YLuCo4Ge4 (space group Cmmm); MS-PBEl; electronic DOS in a window of about ±0.4 eV centered on the Fermi energy 0.516 states/eV per atom
Al<sub>4</sub>PtNi (space group #65); MVS; electronic DOS in a window of about ±0.2 eV centered on the Fermi energy 0.321 states/eV per atom
Ca<sub>2</sub>Au<sub>3</sub>Ga (space group #25); DFT (r2SCAN); compression modulus 62 GPa
FrCsAgGaCl<sub>6</sub> (space group #216); PBEsol+SOC; min. optical phonon freq. at Γ (imag. as negative) 46.93 cm-1
PdNiSn (space group #131); PET-OMat-S (machine-learned potential) (remark: without LO-TO splitting); maximum zone-center phonon frequency (no LO-TO splitting) 262 cm-1
LiHTe (space group #11); hybrid DFT (HSE06); theoretical electronic band gap 2.03 eV
Ag<sub>6</sub>Au<sub>2</sub>Te<sub>3</sub>Se (space group #146); mBEEF (remark: doubtful: it includes the strain energy of another functional's geometry); E<sub>form</sub> -0.14 eV/atom
K<sub>2</sub>NaIrH<sub>6</sub> (space group #225), under biaxial strain of +0.8% in the (110) plane; OFR2; total energy per atom referenced to zero strain 0.326 meV atom⁻¹; average in-plane stress (tensile positive) 0.631 GPa
In<sub>4</sub>AsBi<sub>3</sub> (space group #160), cell parameters taken from Ga<sub>4</sub>AsBi<sub>3</sub>; r²SCAN+SOC; electronic DOS in a window of about ±0.2 eV centered on the Fermi energy 0.038 states/eV per atom
Cd3Zn2Te5 (space group R3m); DFT (PBEsol); θ<sub>D</sub> from the mean sound velocity 179.5 K
Mo<sub>2</sub>S<sub>3</sub>Te (space group #6); optPBE-vdW; hole conductivity effective mass (directional harmonic mean) 1.107 m_e
Ti<sub>3</sub>Pt<sub>4</sub> (space group #139), +1.6% [100] uniaxial strain; DFT (r2SCAN); volume per atom 16.0 Å^3/atom
BaZrAsPO<sub>8</sub> (space group #8), under biaxial strain of -0.8% in the (001) plane; DSH; theoretical smallest direct gap 8.297 eV
NiAs-type SnCu, under biaxial strain of -1% in the (0001) plane; DFT (r2SCAN); electronic DOS in a window of about ±0.2 eV centered on the Fermi energy 0.315 states/eV per atom; Fermi-surface average of v<sub>F</sub> 11.87 10⁵ m/s; total energy per atom referenced to zero strain 1.997 meV atom⁻¹; average in-plane stress (tensile positive) -1.698 GPa
CsLiI<sub>2</sub> (space group #129), -1.5% [001] uniaxial strain; hybrid DFT (HSE06); theoretical smallest direct gap 5.120 eV
InGaAl4N5As (space group Cm); DFT (r2SCAN); electronic DOS in a window of about ±0.4 eV centered on the Fermi energy 0.041 states/eV per atom; highest Gamma-point phonon wavenumber of the calculated cell 754.2 cm-1; mixing enthalpy with respect to Cm Ga<sub>2</sub>Al<sub>4</sub>N<sub>5</sub>As and Cm In<sub>2</sub>Al<sub>4</sub>N<sub>5</sub>As -13.58 meV atom⁻¹
InBiTe<sub>2</sub> (space group #12); MACE-MPA-0 (machine-learned potential); volume per atom 38.5 Å^3/atom
La<sub>6</sub>Al<sub>3</sub>Ga<sub>2</sub>Ge (space group #5); optB88-vdW (remark: doubtful: it includes the strain energy of another functional's geometry); E<sub>form</sub> -0.57 eV/atom
Sn2TiS3Se3 (space group P3m1), at 0.5 GPa; PBEsol+DMFT; maximum PM-phase persistent d-shell moment 0.054 μB; highest instantaneous on-site magnetic moment of the d electrons 1.433 μB
BaHfAs2O8 (space group C2/m); vdW-DF2; volume per atom 16.9 Å^3/atom
MgZn<sub>2</sub>O<sub>3</sub> (space group #156), at a pressure of 15 GPa; rigid-ion Morse (force field); volume per atom 10.8 Å^3/atom
Na<sub>2</sub>AsF<sub>5</sub> (space group #107); G0W0+BSE; lowest direct exciton binding energy 2.289 eV; lowest bright exciton energy 6.277 eV; BSE refractive index at 589 nm 1.523
CdB<sub>2</sub>GeO<sub>6</sub> (space group #148); r²SCAN+rVV10; E<sub>form</sub> -2.19 eV/atom
Ag<sub>2</sub>GaInO<sub>4</sub> (space group #164); PET-MAD-S 1.6 (machine-learned potential); G<sub>VRH</sub> 33.09 GPa; Hill-averaged Young's modulus 91.70 GPa; C11 193.0 GPa; C12 89.50 GPa; C13 79.43 GPa; C33 356.4 GPa
K2TiCl2I4 (space group C2/m); DFT (PBEsol) (remark: doubtful); electron band mass 1.16 m_e
AgLaPt (space group #129); DFT (r2SCAN); mass density 10.75 g/cm³; mean nearest-neighbor separation 2.961 angstrom; lattice parameter a 4.150 angstrom; c 7.924 angstrom; average Ag-site bond length (8 nearest neighbors) 2.954 angstrom
Pb5S4Te (space group R-3m); DFT (r2SCAN); lattice parameter a 4.304 angstrom; c 52.64 angstrom; mass density 7.621 g/cm³; mean nearest-neighbor separation 3.020 angstrom
Au<sub>2</sub>AgAl (space group #123); DFT (PBEsol); min. optical phonon freq. at Γ (imag. as negative) 63.20 cm-1
CTe<sub>2</sub> (carbon ditelluride) (space group #205); HSE06+D3(BJ); theoretical electronic band gap 1.59 eV
Rb<sub>2</sub>K<sub>2</sub>Au<sub>4</sub>SeS<sub>3</sub> (space group #44); DFT (r2SCAN); average high-frequency dielectric constant 4.298; long-wavelength refractive index n<sub>∞</sub> averaged over polarisation directions 2.073
ilmenite-type ZnGeO3 (space group R-3); r²SCAN+D3(BJ); average high-frequency dielectric constant 4.009; long-wavelength refractive index n<sub>∞</sub> averaged over polarisation directions 2.002; double refraction (n<sub>e</sub> − n<sub>o</sub>) -0.043
2H-silver aluminate, applied [11-20]–[0001] shear of +3.38%; DSH; theoretical electronic band gap 3.35 eV [lab value: unstrained AgAlO2 (Pna21): band gap = 2.95 eV (powder)]